Calculated properties

ZrTiSe4 in P2/m, #10, -1% isotropic strain within the (001) plane by rVV10 -> V/N 23.8 Å³ per atom [measured: unstrained ZrTiSe4 (P2/m): volume = 23.13 Å³/atom (diffraction)]